Simulation summary

At the PBE+D3 level, pyrite-type RuS2 (space group Pa-3) shows a unit-cell parameter a of 5.597 angstrom. Experimentally, it has a = 5.609 Å. At the DFT-PBE level, the Sc-Cu compound ScCu2 (space group I4/mmm) shows a unit-cell parameter a of 3.309 angstrom and a length of lattice vector c of 8.367 angstrom. According to HSEsol, PbF2 (space group Fm-3m) (remark: without LO-TO splitting) has a highest Γ-point phonon frequency of 251 cm^-1. In experiments on PbF2 (Fm-3m), the highest zone-centre phonon is 257 cm⁻¹ (300 K, Raman scattering). According to r2SCAN+D4, ferrous iodide (space group P-3m1) (remark: in its own antiferromagnetic order) has a magnetic moment per atom of 0.00 μB/atom. At the DFT-r2SCAN level, caesium sulphate (space group Pnma) shows an E_f of -2.04 eV atom⁻¹. Measurements on it find a formation enthalpy of -339.38 kcal/mol, or -2.1024 eV/atom (298 K). According to r2SCAN+D4, zircon-type dysprosium vanadate has a shear modulus (isotropic average) of 55.0 GPa, an orientation-averaged Young's modulus of 147 GPa, a ν_iso of 0.335, an elastic stiffness constant C11 of 272 GPa, an elastic stiffness constant C12 of 52.2 GPa and an elastic stiffness constant C13 of 91.9 GPa. Measurements on it find a C11 of 242 GPa (tetragonal I4_1/amd, 298 K, Brillouin scattering) and a C12 of 50 GPa. According to rev-vdW-DF2, corundum-type titanium sesquioxide (space group R-3c) has an elastic stiffness constant C33 of 315 GPa, an elastic stiffness constant C44 of 96.3 GPa and an elastic stiffness constant C66 of 87.6 GPa. According to r2SCAN0, B2 RhHf has a magnetic moment per atom of 0.41 μB/atom. At the revPBE level, bytízite (Cu3SbSe3) shows an E_f of -0.10 eV atom⁻¹. In experiments on it, the formation enthalpy is -164 kJ/mol (powder, 298 K, EMF). At the vdW-DF-cx level, rutile magnesium fluoride shows a unit-cell parameter a of 4.666 angstrom and a length of lattice vector c of 3.080 angstrom. Measurements on it find a = 4.621 Å (tetragonal). At the B3LYP level, SrCu2O2 (strontium copper oxide) (space group I41/amd) shows an E_f of -1.62 eV atom⁻¹. According to r2SCAN+rVV10, Cr2O3 (space group R-3c) has a Cr spin moment of 2.34 μB. When it is measured, the ordered moment is 2.8 μB (for Cr, 4.2 K). At the B3LYP level, YCo3B2 (space group P6/mmm) (remark: in its own antiferromagnetic order) shows a magnetic moment per atom of 0.00 μB/atom. At the QSGW with the vertex level, Tl2TeBr6 (space group P4/mnc) (on the r2SCAN+rVV10 structure) shows a theoretical minimum direct energy gap of 3.77 eV. Measurements on it find an optical gap of 2.06 eV (optical). At the r2SCAN0 level, Pb3B3O10N (space group Pnma) shows a theoretical electronic band gap of 5.57 eV. According to AM05, B2 LuIr (space group Pm-3m) has a V/N of 18.2 A^3/atom. Measurements on LuIr (Pm-3m) find a volume of 18.50 Å³/atom (diffraction).